Computed values

HSE06@PBE gives a sheet of Bi2S3 (two layers, parallel, S over S) an electron affinity of 5.1 eV.
r2SCAN predicts that YNiCo in Imma has a calculated band gap of 0.0 eV.
PBE gives WZ indium phosphide a hole mass (harmonic mean over directions) of 0.126 m_e. When InP (P63mc) is measured, the hole mass is 0.25 m_e (nanostructure, in the basal plane, magneto-photoluminescence up to 29 T).
PBE+D3(BJ) gives a sheet of TiSe2 (two layers, turned 180°, Se over Se) a binding energy of the two layers of 0.342 J/m².
r²SCAN+rVV10 gives an ultrathin sheet of boron phosphide (bilayer, 0° twist, B atop B) a calculated smallest direct gap of 0.537 eV.
PBEsol predicts that TiVCo4Sn2 in P4/mmm ((1,1) superlattice) has a volume of 13 Å³ per atom.
PET-OMat-S (machine-learned potential) predicts that tin in Fm-3m has a volume of 28 Å³ per atom. Experiment gives Sn (I41/amd) a volume of 27.06 Å³/atom (298 K, diffraction).
LDA gives an ultrathin sheet of HfSTe (parallel-stacked bilayer, Te on top of S) a density of states within about 0.2 eV of the Fermi level of 0.240 states/eV per atom.
HSE06 predicts that indium oxide in P-3m1 has a calculated band gap of 2.1 eV. When In2O3 (cubic, Ia-3) is measured, the band gap is 2.8 eV.
GLLB-SC predicts that W4SeTe7 in Pm has a hole mass (harmonic mean over directions) of 0.480 m_e.
r2SCAN gives ZrCrCN in P3m1 a net magnetic moment of 0.6 μB per atom.
PBE gives TaNbRe2 in C2/m a density of states within about 0.4 eV of the Fermi level of 0.575 states/eV per atom.
r2SCAN predicts that gadolinium scandate in P3m1 ((1,1) superlattice) has a hole mass (harmonic mean over directions) of 0.989 m_e and a largest spin moment on one atom of 6.744 μB.
HSE06@PBE gives BaSrHfZrO6 in R-3m ((2,2) superlattice) a calculated band gap of 5.3 eV.
LDA predicts that an ultrathin sheet of GeSSe has a formation energy of -0.2 eV per atom.
SevenNet-l3i5 (machine-learned potential) gives TaVC2 in P-6m2 an elastic constant C44 of 59.63 GPa and a highest zone-centre vibration of the computed cell of 687.3 cm⁻¹.
optB88-vdW predicts that Zr2S2SeTe in P3m1 (remark: doubtful: it includes the strain energy of another functional's geometry) has a formation energy of -1.5 eV per atom.
MACE-MPA-0 (machine-learned potential) gives Pb3CdTe2Se2 in Cm (1 + 1 superlattice) a volume of 31 Å³ per atom.
LDA gives a sheet of GaSe an ionization potential of 6.1 eV.
PBEsol gives C15 HfCo2 in Fd-3m a net magnetic moment of 0.4 μB per atom.
PBE predicts that vanadium disulfide in I-42d has a net magnetic moment of 0.3 μB per atom.
PET-MAD-S 1.6 (machine-learned potential) predicts that Ti2SiGe in Pmmm has a volume of 15 Å³ per atom.
LDA predicts that K2PtSeS in Pmmn (2 + 2 superlattice) has a density of 5.347 g/cm³, a mean distance to the nearest neighbour of 2.727 Å, a lattice constant a of 3.652 Å, a lattice constant b of 7.002 Å, a lattice constant c of 18.67 Å and a mean distance from S to its 2 nearest neighbours of 2.363 Å.
r²SCAN+rVV10 gives an ultrathin sheet of carbon (remark: doubtful) a work function of 4.3 eV.